First-principles data

According to DFT-HSE06, Hg8Cd3RuTe12 (space group P1) has a calculated energy band gap of 0.00 eV. According to r2SCANh, TlAg7Ga8O16 (space group P1) has a calculated energy band gap of 2.03 eV. At the DFT-HSE06 level, Hg(SH)Cl (space group P6_3mc) shows a calculated energy band gap of 2.21 eV. At the DFT-r2SCAN level, ZrAuGa (space group P-6m2) shows a calculated energy band gap of 0.00 eV. At the DFT-HSE06 level, lithium boron nitride (Li3BN2) (space group P4_2/mnm) shows a calculated energy band gap of 4.69 eV. In experiments on SrO (Fm-3m), the band gap is 5.8 eV. At the r2SCAN0 level, NaCl-type strontium oxide shows a calculated energy band gap of 5.85 eV. Experiment gives TbTaO4 (C2/c) a band gap of 4.0 eV (optical transmittance). According to DD-r2SCANH, M-terbium tantalate (remark: 4f levels left out) has a calculated energy band gap of 6.68 eV. At the DFT-HSE06 level, MgTa2N4 (space group Cmcm) shows a calculated energy band gap of 1.29 eV.